First-principles data

- Sn4BN3 [Pm-3m]: hybrid DFT (HSE06) (remark: without LO-TO splitting) top zone-centre optical mode 543 cm⁻¹
- pyrite-type SnO$_2$, +1% [111] uniaxial strain: hybrid DFT (HSE06) (remark: without LO-TO splitting) top zone-centre optical mode 666 cm⁻¹ [lab value: unstrained SnO2 (P42/mnm): highest zone-centre phonon 781 cm⁻¹ (Raman)]
- AgGa7 [Fm-3m]: HSE12 (remark: without LO-TO splitting) top zone-centre optical mode 162 cm⁻¹
- monoclinic Na$_2$HgSiS$_3$Te [Cm, #8]: DFT (r2SCAN) (remark: without LO-TO splitting) top zone-centre optical mode 539 cm⁻¹
- tetragonal Co$_4$Zn [I4/m, #87], at 4 GPa: DFT (r2SCAN) (remark: without LO-TO splitting) top zone-centre optical mode 280 cm⁻¹
- AuNi2Zn [I-4m2]: MACE-MPA-0 (machine-learned potential) (remark: without LO-TO splitting) top zone-centre optical mode 201 cm⁻¹
- tetragonal ordered Sn$_{0.125}$Ge$_{0.125}$Si$_{0.75}$ [P-42m, #111]: PET-OMAD-S (machine-learned potential) (remark: without LO-TO splitting) top zone-centre optical mode 466 cm⁻¹
- Sn2SiGe3 [P3m1]: optB88-vdW (remark: without LO-TO splitting) top zone-centre optical mode 320 cm⁻¹
- orthorhombic AlBNP [Pmc2$_1$, #26], (100) in-plane biaxial strain of +1.5%: DFT (r2SCAN) (remark: without LO-TO splitting) top zone-centre optical mode 859 cm⁻¹
- trigonal AgCu$_2$Al$_3$ [P-3m1, #164]: PET-MAD-S 1.6 (machine-learned potential) (remark: without LO-TO splitting) top zone-centre optical mode 301 cm⁻¹
- orthorhombic ordered CsCl$_{0.2}$I$_{0.8}$ [Immm, #71]: DFT-PBEsol (remark: without LO-TO splitting) top zone-centre optical mode 104 cm⁻¹
- tetragonal NbRuNiAl [I-4m2, #119]: hybrid DFT (HSE06) (remark: without LO-TO splitting) top zone-centre optical mode 342 cm⁻¹
- tetragonal Nb$_3$FeRh$_2$ [P4/mmm, #123]: hybrid DFT (HSE06) (remark: doubtful; without LO-TO splitting) top zone-centre optical mode 279 cm⁻¹
- rock-salt TiC, +0.75% [001] uniaxial strain: DFT (LDA) (remark: without LO-TO splitting) top zone-centre optical mode 556 cm⁻¹
- V$_2$AlC MAX phase, +3% [1-100] uniaxial strain: DFT-PBEsol (remark: without LO-TO splitting) top zone-centre optical mode 724 cm⁻¹
- orthorhombic SiWO$_5$ [Amm2, #38]: PET-OMat-S (machine-learned potential) (remark: without LO-TO splitting) top zone-centre optical mode 886 cm⁻¹